First-principles data

crystal & space group & method & volume [Å3/atom] & experimental value \\
\hline
LiCoO2 & C2/m & r2SCAN & 8 & LiCoO2 (R-3m): volume = 8.06 Å³/atom (diffraction) \\